With DFT (r2SCAN), we obtain for CoNi3SiGe in P3m1 (under 3 GPa) a calculated Eg of 0.00 eV.
Calculations on In5Ga3Te4Se4 in P3m1 (-1.5% biaxial strain in the (0001) plane, other dimensions held) with rev-vdW-DF2 (remark: doubtful: the gap is so narrow that the bands may be crossed or inverted) yield a calculated Eg of 0.02 eV.
With r2SCAN+D3(BJ), we obtain for ordered Sn2Si2H3Cl5 in P-1 a calculated Eg of 3.53 eV.
Calculations on CsNaMgPb in Ama2 (-1.5% uniaxial strain parallel to [001]) with mTASK yield a calculated Eg of 0.78 eV.
With MGGAC, we obtain for ordered Rb0.5K0.5PbP in P3m1 a calculated Eg of 1.11 eV.
Calculations on K2ZrTaO6 in Fm-3m (biaxially strained by +1.5% in the (001) plane) with hybrid DFT (HSE06) yield a calculated Eg of 0.00 eV.
Calculations on Fe6NiPtN2 in I4/mmm with DFT (PBEsol) yield a calculated Eg of 0.00 eV.
Calculations on CaCd2P2 in P-3m1 (+2% biaxial strain in the (0001) plane, other dimensions held) with PBE0@PBE yield a calculated Eg of 2.05 eV. Measurements on unstrained CaCd2P2 (P-3m1) find a band gap of 1.58 eV (powder, photoluminescence).
With DFT (r2SCAN), we obtain for BaMg2AgSi in I4mm (+3% biaxial strain in the (001) plane) a calculated Eg of 0.00 eV.
With hybrid DFT (HSE06), we obtain for Ni3Ge in P6_3/mmc a calculated Eg of 0.00 eV.
With DFT (r2SCAN), we obtain for AgInTeSe in Pc (P1 order with 50% unlike pairs) a calculated Eg of 0.15 eV.
With DFT (r2SCAN), we obtain for CaRhO6Br in P312 (in the unit cell of SrRhO6Br) a calculated Eg of 0.73 eV.